Calculated properties

## ZrTiV2O6 (#146)
r2SCAN+U with independent particles and r2SCAN+U's gap results
difference in optical absorption threshold between polarizations: 0.00 eV
independent-particle electronic dielectric constant: 7.42
α(589 nm): 3.38 per μm
theoretical maximum solar cell efficiency for a film 30 nm thick: 16.0 %

## Ge3Te2Cl6 (P21/c)
r2SCAN+rVV10 results
formation energy: -0.76 eV atom⁻¹

## Cd2TaNbO6 (P3)
HSE06 hybrid DFT results
calculated min. direct gap: 3.22 eV
bandgap calculated with spin–orbit coupling (SOC): 2.94 eV
formation energy with respect to competing phases: 40 meV per atom

## CuAg2Ge2Si3P6 (110) (#121)
r2SCAN meta-GGA results
E_vac − E_F: 5.24 eV

## RhIr3S6 (#146), temperature: 300
r2SCAN meta-GGA results
c-axis κ_lat at 300 K from first-principles Boltzmann transport (r²SCAN): 25.98 W m⁻¹ K⁻¹

## Ba6O5 (#123)
optB86b-vdW results
formation energy: -2.46 eV atom⁻¹

## Be2TaN3 (#9)
r2SCAN meta-GGA results
net spin moment: 0.00 Bohr magnetons per atom

## Cu7MgGe8O24 (#10), temperature: 300
r2SCAN meta-GGA results
4-phonon to total scattering rate ratio for heat-carrying modes (phonon BTE, r2SCAN, 300 K): 17.0 %
mean free path above which phonons carry half of the heat at 300 K (Boltzmann transport, r²SCAN): 14.0 nm

## AgZnBeAlSe4 (I-4)
HSE06 hybrid DFT results
calculated min. direct gap: 2.62 eV
bandgap calculated with spin–orbit coupling (SOC): 2.51 eV
D_calc: 4.93 g/cc
formation energy with respect to competing phases: 26 meV per atom

## ZnS (P63mc)
HSE06 hybrid DFT results
calculated bandgap energy: 3.29 eV
experiment: ZnS (zincblende, F-43m): band gap = 3.8 eV (direct)

## sodium iodide (#194), no spin
r2SCAN meta-GGA results
calculated bandgap energy: 4.19 eV
experiment: NaI (Fm-3m): band gap = 5.8 eV

## GeSiBr (#194)
rev-vdW-DF2 results
D_calc: 3.84 g/cc
formation energy with respect to competing phases: 47 meV per atom

## YNb3O6 (#182)
r2SCAN meta-GGA results
formation energy with respect to competing phases: 22 meV per atom

## HgBe2Te3 (100) (#44)
r2SCAN meta-GGA results
specific surface energy: 0.31 J/m2

## CsZnAuTe2 (#67)
an optimally tuned hybrid (PBE-based) results
tuned short-range Fock exchange fraction α: 33.0 %
Wannier spread Ω of the orbital used for tuning: 3.39 Å²

## Tl5VO5 (#1)
r2SCAN+rVV10, Reuss's bound at 300 K results
B_R (300 K, r2SCAN): 22.8 GPa

## CdSeS (#198), temperature: 300
r2SCAN+rVV10 results
lattice thermal conductivity along the most conductive direction at 300 K (BTE, r2SCAN): 2.09 W m⁻¹ K⁻¹
directionally averaged lattice thermal conductivity κ_l at 300 K for a monoisotopic composition (Peierls–Boltzmann equation, r2SCAN): 2.11 W m⁻¹ K⁻¹
4-phonon to total scattering rate ratio for heat-carrying modes (phonon BTE, r2SCAN, 300 K): 11.0 %
mean free path above which phonons carry half of the heat at 300 K (Boltzmann transport, r²SCAN): 27.0 nm
lattice contribution to the thermal conductivity along a at 300 K (Boltzmann transport, r2SCAN functional): 2.09 W m⁻¹ K⁻¹
lattice thermal conductivity along the b axis at 300 K (BTE, r2SCAN): 2.09 W m⁻¹ K⁻¹

## Cu3Au-type ZrIr3
r2SCAN meta-GGA results
mean atomic volume: 15.5 Å^3/atom
experiment: volume = 15.33 Å³/atom (diffraction)

## MgGa2SiAs4 (#121)
r2SCANh, of the electrons alone, at long wavelengths results
birefringence δ: 0.037
RI: 3.106

## wolframite InTaO4 (P2/c)
HSE06 hybrid DFT results
mean atomic volume: 12.1 Å^3/atom
experiment: volume = 11.98 Å³/atom (diffraction)

## Ga5Al3O12 (#1), temperature: 300
r2SCAN meta-GGA results
lattice thermal conductivity along the most conductive direction at 300 K (BTE, r2SCAN): 20.28 W m⁻¹ K⁻¹
directionally averaged lattice thermal conductivity κ_l at 300 K for a monoisotopic composition (Peierls–Boltzmann equation, r2SCAN): 17.24 W m⁻¹ K⁻¹
4-phonon to total scattering rate ratio for heat-carrying modes (phonon BTE, r2SCAN, 300 K): 2.8 %
mean free path above which phonons carry half of the heat at 300 K (Boltzmann transport, r²SCAN): 110.4 nm
lattice contribution to the thermal conductivity along a at 300 K (Boltzmann transport, r2SCAN functional): 14.68 W m⁻¹ K⁻¹
lattice thermal conductivity along the b axis at 300 K (BTE, r2SCAN): 20.28 W m⁻¹ K⁻¹

## Na2TiMoO6 (#146)
r2SCAN+U results
D_calc: 4.21 g/cc
formation energy with respect to competing phases: 54 meV per atom

## Na2Co2PtTe6 (0001) (#162), no spin
r2SCAN meta-GGA results
remark: may be polar
specific surface energy: 0.50 J/m2

## Zr3TiSbTe3 (#187)
r2SCAN meta-GGA results
highest magnetic moment on any atom: 0.72 μB
magnetization: 0.00 T
absolute value of the spin polarization at E_F: 0.00 %
energy gain of the FM state over the most stable alternative spin configuration: -13 meV per magnetic atom

## YInS2 (R-3m)
r2SCAN+rVV10 results
G-modulus: 27 GPa
tensile modulus: 69 GPa

## Be7SiN6 (010) (#25)
r2SCAN meta-GGA results
ionization potential: 5.67 eV

## LiMgMn2GeAs (Pmm2)
r2SCAN+DMFT at 600 K with no U on the anions and a fixed double counting, paramagnetic, from the conductivity under 0.5 eV results
remark: as a metal, which may be false
DMFT plasma energy from the partial conductivity sum rule with a cutoff of 0.5 eV: 1.84 eV

## baddeleyite-type TiO2 (P21/c)
r2SCAN meta-GGA results
formation energy: -3.30 eV atom⁻¹
experiment: TiO2 (phase not stated): formation enthalpy = -944.7 kJ/mol (298 K)

## c-trizirconium tetranitride
r2SCAN meta-GGA results
net spin moment: 0.00 Bohr magnetons per atom

## Rb2Mn3S4 (Ibam), temperature: 300
r2SCAN+rVV10 results
remark: without scattering by spins
lattice thermal conductivity along the most conductive direction at 300 K (BTE, r2SCAN): 2.21 W m⁻¹ K⁻¹
directionally averaged lattice thermal conductivity κ_l at 300 K for a monoisotopic composition (Peierls–Boltzmann equation, r2SCAN): 1.88 W m⁻¹ K⁻¹
lattice contribution to the thermal conductivity along a at 300 K (Boltzmann transport, r2SCAN functional): 2.21 W m⁻¹ K⁻¹
lattice thermal conductivity along the b axis at 300 K (BTE, r2SCAN): 1.94 W m⁻¹ K⁻¹
c-axis κ_lat at 300 K from first-principles Boltzmann transport (r²SCAN): 1.47 W m⁻¹ K⁻¹

## LuHfPbC (#186)
DFT (PBEsol) results
calculated bandgap energy: 0.00 eV

## AlCrV2O8 (#2)
a learned potential, harmonic, on a structure that the potential relaxed and DFT didn't results
wavenumber of the lowest-lying q = 0 optical phonon computed with an ML potential (negative for an unstable mode): 125 cm^-1
MLIP highest zone-center phonon frequency without the non-analytical correction: 961 cm^-1
lowest phonon frequency at cell-doubling wavevectors from a machine-learning potential (negative if imaginary): 79 cm^-1
wavenumber of the largest imaginary mode from a machine-learned force field (written as negative, 0 if absent): 0 cm^-1
MLIP maximum phonon frequency: 1033 cm^-1
mean phonon frequency ⟨ω⟩ (MLIP): 443 cm^-1